Computed values

Mg5ZnO6 [C2/m]
functional: DFT-PBE
a-axis length: 10.00 angstrom
lattice parameter b: 3.019 angstrom
lattice parameter c: 8.530 angstrom
mass density: 4.031 g/cm^3
mean NN distance: 2.122 angstrom
angle between the a and c axes of the conventional cell: 115.2 deg

corundum-type indium oxide [R-3c]
functional: DFT-PBE
a-axis length: 5.578 angstrom
lattice parameter c: 14.75 angstrom
mass density: 6.960 g/cm^3
mean NN distance: 2.156 angstrom
shortest nearest-neighbor distance: 2.156 angstrom
measured: a = 5.487, c = 14.51 Å (diffraction), density = 7.311 g/cm³ (hexagonal)

Ta2W3Mo2 [Fmm2], Nb_W center (next to 4 Mo and 4 W), dopant: Nb, 16.7%
functional: DFT-PBEsol
a-axis length: 3.179 angstrom
lattice parameter b: 4.531 angstrom
lattice parameter c: 31.36 angstrom
average nearest-neighbor distance at the 8-coordinate dopant site: 2.750 angstrom
volume change per atom: 0.690 %

Ga4As3N [P-43m]
functional: DFT-PBE
a-axis length: 5.451 angstrom